Simulation summary

1. SnSeS (Imma, #74), (110) facet, 8.0 Å thin film: HSE06@PBE calculated band gap 1.5 eV [experiment: SnSeS (alloy, P-3m1): band gap 1.59 eV (nanostructure, diffuse reflectance)]